DFT results

| formula | symmetry | method | remark | result | observed |
|---|---|---|---|---|---|
| Na3CrF6 | No. 206 | hybrid DFT (HSE06) | the magnetic order is undecided | maximum local magnetic moment 2.45 μ_B; saturation magnetic polarisation Js 0.26 T; energy of the lowest non-ferromagnetic order relative to the ferromagnetic state 0.0 meV per magnetic atom | - |
| TiV3O | No. 129 | DFT (r2SCAN) | - | maximum local magnetic moment 0.88 μ_B; saturation magnetic polarisation Js 0.00 T; absolute spin polarisation at the Fermi level 0.00 %; energy of the lowest non-ferromagnetic order relative to the ferromagnetic state -10 meV per magnetic atom | - |
| MnTa2NbS6 | No. 2 | DFT (r2SCAN) | the magnetic order is undecided | maximum local magnetic moment 4.14 μ_B; saturation magnetic polarisation Js 0.00 T; absolute spin polarisation at the Fermi level 0.00 %; energy of the lowest non-ferromagnetic order relative to the ferromagnetic state -4 meV per magnetic atom | - |
| Li6SbTe2 | P-3m1 | r2SCAN+D4 | - | maximum local magnetic moment 0.10 μ_B; saturation magnetic polarisation Js 0.01 T; absolute spin polarisation at the Fermi level 16 % | - |
| PbFe2O4 | No. 40 | r2SCAN+U | - | maximum local magnetic moment 3.67 μ_B; saturation magnetic polarisation Js 0.00 T; energy of the lowest non-ferromagnetic order relative to the ferromagnetic state -297 meV per magnetic atom | - |
| Fe2Ga | No. 164 | DFT (r2SCAN) | - | maximum local magnetic moment 2.62 μ_B; saturation magnetic polarisation Js 1.57 T; absolute spin polarisation at the Fermi level 21 %; energy of the lowest non-ferromagnetic order relative to the ferromagnetic state 116 meV per magnetic atom | - |
| FeNi2 | No. 65 | DFT (r2SCAN) | - | maximum local magnetic moment 3.07 μ_B; saturation magnetic polarisation Js 1.57 T; absolute spin polarisation at the Fermi level 65 %; energy of the lowest non-ferromagnetic order relative to the ferromagnetic state 80 meV per magnetic atom | FeNi2 (alloy, Fm-3m): saturation moment per atom 1.444 μB (2 K, SQUID) |
| Gd3W2P3N12 | Ia-3d | DFT (r2SCAN) | the magnetic order is undecided | maximum local magnetic moment 6.87 μ_B; saturation magnetic polarisation Js 0.00 T; energy of the lowest non-ferromagnetic order relative to the ferromagnetic state -1 meV per magnetic atom | - |
| SrCrO2 | No. 123 | r2SCAN+U | - | maximum local magnetic moment 2.82 μ_B; saturation magnetic polarisation Js 0.00 T; energy of the lowest non-ferromagnetic order relative to the ferromagnetic state -265 meV per magnetic atom | - |
| ZrTi3 | P6/mmm | DFT (r2SCAN) | - | maximum local magnetic moment 0.84 μ_B; saturation magnetic polarisation Js 0.00 T; absolute spin polarisation at the Fermi level 0.00 %; energy of the lowest non-ferromagnetic order relative to the ferromagnetic state -16 meV per magnetic atom | - |
| Li2PbNiO4 | No. 13 | r2SCAN+U | - | maximum local magnetic moment 1.69 μ_B; saturation magnetic polarisation Js 0.00 T; energy of the lowest non-ferromagnetic order relative to the ferromagnetic state -1 meV per magnetic atom | - |
| Ca9Pd | No. 62 | DFT (r2SCAN) | the magnetic order is undecided | maximum local magnetic moment 0.05 μ_B; saturation magnetic polarisation Js 0.00 T; absolute spin polarisation at the Fermi level 11 % | - |
| Ti3CrC4 | P63/mmc | DFT (r2SCAN) | - | maximum local magnetic moment 0.73 μ_B; saturation magnetic polarisation Js 0.00 T; absolute spin polarisation at the Fermi level 0.00 %; energy of the lowest non-ferromagnetic order relative to the ferromagnetic state -20.7 meV per magnetic atom | - |
| AlV(BO3)2 | No. 148 | r2SCAN+U | the magnetic order is undecided | maximum local magnetic moment 1.60 μ_B; saturation magnetic polarisation Js 0.28 T; energy of the lowest non-ferromagnetic order relative to the ferromagnetic state 0.0 meV per magnetic atom | - |
| LiNi2O4 | No. 141 | r2SCAN+U | the magnetic order is undecided | maximum local magnetic moment 0.67 μ_B; saturation magnetic polarisation Js 0.18 T; absolute spin polarisation at the Fermi level 100 %; energy of the lowest non-ferromagnetic order relative to the ferromagnetic state 2 meV per magnetic atom | - |
| CrB4O6N | No. 186 | r2SCAN+U | - | maximum local magnetic moment 2.40 μ_B; saturation magnetic polarisation Js 0.00 T; energy of the lowest non-ferromagnetic order relative to the ferromagnetic state -7 meV per magnetic atom | - |